First-principles data

CaF2-type PtGa$_2$ was studied in GGA-PBEsol, where its resistivity ρ at 300 K equals 11.1 micro-ohm cm. As measured, PtGa2 (Fm-3m) has a resistivity of 19.05 μΩ cm (single crystal, 293 K, four-probe).